Computed values

YBiS$_2$Se in P2/m was studied in rev-vdW-DF2, where its volume equals 26.9 Å³ per atom.

Within GGA-PBEsol, HfTiWPd in P4mm is found to have a volume of 16.6 Å³ per atom.

Zn3CdHg2Se4Te2 in Cm was studied in HSE, where its volume equals 28.0 Å³ per atom.

Within PET-MAD-S 1.6 (machine-learned potential), SrPb5Te6 in C2/m (+1.5% biaxial strain in the (010) plane) is found to have a volume of 36.2 Å³ per atom.

SnGe$_3$O$_8$ in R$\bar{3}$ was studied in r²SCAN, where its volume equals 9.2 Å³ per atom.

Within r²SCAN, CaCd$_4$Se$_4$Te in Cm is found to have a volume of 24.8 Å³ per atom.

Within HSE12s+SOC, Zr$_4$InGa in C2/m is found to have a volume of 21.5 Å³ per atom.

MgZn$_4$S$_3$Te$_2$ in Cm was studied in HSE, where its volume equals 23.9 Å³ per atom.

Within GGA-PBEsol, Ba$_2$SrTiSn$_2$O$_9$ in P$\bar{3}$m1 is found to have a volume of 13.3 Å³ per atom.

Within MS-B86bl, CuAu-ordered copper aluminum disulfide (at 6 GPa) is found to have a volume of 17.5 Å³ per atom. When CuAlS2 (I-42d) at ambient pressure is measured, the volume is 18.38 Å³/atom (diffraction).

HfAuCu$_4$ in F$\bar{4}$3m was studied in MACE-MPA-0 (machine-learned potential), where its volume equals 13.9 Å³ per atom.

Sr$_3$Ca$_3$GeO$_8$ in C2/m was studied in PET-OMat-S+D3(BJ) (machine-learned potential), where its volume equals 15.4 Å³ per atom.

Hf5Ta in P-62m was studied in r²SCAN, where its volume equals 21.6 Å³ per atom.

LiCuHgSnS4 in I-4 was studied in AM05, where its volume equals 21.9 Å³ per atom.

MgBeZn$_2$Te$_4$ in R3m (ε$_{biax}$ = -1.6% in the (10$\bar{1}$0) plane) was studied in HSE, where its volume equals 27.9 Å³ per atom.

Within HSE, V$_2$CSb in P6$_3$/mmc is found to have a volume of 13.3 Å³ per atom.

SiC in I212121 (-0.5% biaxial strain in the (001) plane) was studied in GGA-PBEsol, where its volume equals 10.8 Å³ per atom. Measurements on unstrained SiC (R3m) find a volume of 10.33 Å³/atom (diffraction).

Within HSE, AgIn$_3$As$_2$S$_2$ in P$\bar{4}$m2 (at 1.5 GPa) is found to have a volume of 26.0 Å³ per atom.

Within HSEsol+SOC, BaPdInAl in R3m is found to have a volume of 26.5 Å³ per atom.

Within HSE, Ge4SSe3 in Pmmm is found to have a volume of 21.6 Å³ per atom.

AgRhCuSi in F$\bar{4}$3m was studied in r²SCAN, where its volume equals 13.5 Å³ per atom.

AlGa$_3$P$_3$As in R3m was studied in r²SCAN+SOC, where its volume equals 20.9 Å³ per atom.

Within DFT-LDA, TaCu in Cmcm is found to have a volume of 14.1 Å³ per atom.

Within r²SCAN, ZrSi5N8 in F-43m is found to have a volume of 9.2 Å³ per atom.

La$_2$Ru$_2$SiGe in Imma was studied in r²SCAN, where its volume equals 21.9 Å³ per atom.

Within GGA-PBEsol, Ba$_2$GaTaO$_6$ in P4/mmm is found to have a volume of 13.1 Å³ per atom.

La2In2Se5S in Cm was studied in HSE06+D3(BJ), where its volume equals 28.6 Å³ per atom.

Within DFT-LDA, InGa$_3$Se$_4$Te$_2$ in Cm is found to have a volume of 27.1 Å³ per atom.

Within PET-MAD-S 1.6+D3(BJ) (machine-learned potential), Al$_3$NP$_2$ in P3m1 (at 20 GPa) is found to have a volume of 14.4 Å³ per atom.

Mo$_2$Ru in P4/mmm was studied in PET-MAD-S 1.6 (machine-learned potential), where its volume equals 15.0 Å³ per atom.

Within HSE12s, Cs$_2$PbCl$_2$At$_2$ in I4/mmm (at 3 GPa) is found to have a volume of 39.6 Å³ per atom.

Within mBEEF, Be$_2$Ge$_2$P$_3$Sb in C2 is found to have a volume of 18.9 Å³ per atom.